Computed values

At the HSE06@PBE level, Cs2PdC2 in P-3m1 (at 1 GPa) shows a theoretical direct band gap of 2.819 eV.
According to PBE+U, BaFeF5 in P2_12_12_1, no. 19 has a cell volume per atom of 15.5 Å³ per atom. In experiments on BaFeF5 (P21/c), the volume is 15.30 Å³/atom (diffraction).
According to PBE+D3(BJ), CdCl2 in R-3m (+2% biaxial strain in the (0001) plane) has an ε_s of 7.3.
According to PBEsol, Ta2O5 in Pmm2, no. 25 has a longest center-to-vertex distance in the Ta coordination polyhedron of 2.330 Å.